Computed values

vdW-DF3-opt2 gives Zr4CuRh (#123) a computed bandgap energy of 0.0 eV.
Experiment gives Cu2ZnGeS4 (I-42m) a band gap of 2.25 eV (stannite, 300 K, direct). r²SCANh gives stannite Cu2ZnGeS4 (#121) a computed bandgap energy of 1.5 eV.
Experiment gives MgWO4 (P2/c) a band gap of 4.95 eV (77 K, excitation threshold of thermally stimulated luminescence). mTASK gives wolframite-type MgWO4 (P2/c) a computed bandgap energy of 4.4 eV.
DFT-HSE06 gives K2NaLiSSe (Pmm2) a computed bandgap energy of 3.5 eV.
DFT-HSE06 predicts that SnPS3 (#148) has a computed bandgap energy of 2.1 eV.
PBEsol0 predicts that Ag2HgSnS2Se2 (#42) (biaxial ε∥ = -1.2%, (001) plane) has a computed bandgap energy of 1.1 eV.
Experiment gives MgO2 (Pa-3) an optical gap of 4.41 eV (nanostructure, UV-Vis absorption). HISS predicts that MgO2 (#71) has a computed bandgap energy of 5.4 eV.
DFT-HSE06 gives RbNaMg2As2 (#99) (in the unit cell of KNaMg2As2) a computed bandgap energy of 1.7 eV.
In experiments on V3In (A15, Pm-3n), the band gap is 0 eV (a metal, no gap). DFT-HSE06 predicts that V3In (#123) has a computed bandgap energy of 0.0 eV.
As measured, LaAlO3 (R-3c) has a band gap of 5.6 eV (perovskite). DFT (LDA) gives rhombohedral LaAlO3 (#167) a computed bandgap energy of 3.9 eV.
SCAN predicts that thortveitite-type Cd2V2O7 has a computed bandgap energy of 2.8 eV.
DFT-HSE06 predicts that TiVNb2O8 (#71) (remark: doubtful) has a computed bandgap energy of 0.6 eV.
DFT-HSE06 gives GaAl3As3Sb (P3m1) a computed bandgap energy of 0.9 eV.
HSE12s predicts that K2TeO4 (I-42m) has a computed bandgap energy of 5.3 eV.
r²SCAN+rVV10 gives BaCu4As2 (#166) a computed bandgap energy of 0.0 eV.
DFT-r2SCAN gives Y2AlSi2 (#71) (biaxial ε∥ = +1%, (001) plane) a computed bandgap energy of 0.0 eV.
r²SCAN+rVV10 gives Zr3SeS (Cmcm) a computed bandgap energy of 0.0 eV.
In experiments on unstrained ZnSe (F-43m), the band gap is 2.8 eV (bulk). mBJ predicts that ZnSe (R3m) (-1% biaxial strain in the (0001) plane) has a computed bandgap energy of 2.7 eV.
DFT-HSE06 predicts that CdPbF6 (#148) (remark: doubtful: it relaxed to a cell whose proportions differ from the given one's by over 8%) has a computed bandgap energy of 4.3 eV.
evGW0@r²SCAN gives CsCu2F3 (#71) a computed bandgap energy of 2.4 eV.
r²SCAN+D3(BJ) predicts that Be4TeSe3 (Amm2) has a computed bandgap energy of 2.7 eV.
In the lab, SnO2 (tetragonal, P42/mnm) shows a band gap of 3.6 eV. WC predicts that pyrite-type SnO2 (#205) has a computed bandgap energy of 0.9 eV.
DFT-HSE06 predicts that Ir4Ga3Al (#123) has a computed bandgap energy of 0.0 eV.
EV93 gives Ga7P4As3 (#160) (in the unit cell of Al7P4As3) a computed bandgap energy of 1.5 eV.
Measurements on unstrained CaS (Fm-3m) find a band gap of 4.4 eV (indirect). DD-PBE0 gives CaS (#194) (+1% strain along [11-20], no Poisson relaxation) a computed bandgap energy of 4.0 eV.
r²SCAN+D3(BJ) gives VS2 (R3m) (-3.6% uniaxial strain along [1-100], other dimensions held) a computed bandgap energy of 0.0 eV.
Experimentally, In0.5Al0.5P (zincblende random alloy, F-43m) has a smallest direct gap of 2.6 eV (film, low-temperature optical absorption). vdW-DF2 predicts that InAlP2 (#115) (biaxial ε∥ = +1%, (001) plane) has a computed bandgap energy of 1.0 eV.
evGW0@r²SCAN predicts that Mg4HfGe3O12 (#2) has a computed bandgap energy of 6.0 eV.
DFT-r2SCAN predicts that fluorite-type NiSi2 (biaxial ε∥ = +0.75%, (110) plane) has a computed bandgap energy of 0.0 eV.
r²SCAN+SOC gives CaSn2Se3 (#164) a computed bandgap energy of 0.5 eV.
In the lab, unstrained HfSe2 (P-3m1) shows a band gap of 1.1 eV. DFT-HSE06 predicts that HfSe2 (#166) (in the unit cell of TiSe2) has a computed bandgap energy of 0.0 eV.
r²SCAN+D3(BJ) predicts that InCl3 (#12) has a computed bandgap energy of 4.1 eV.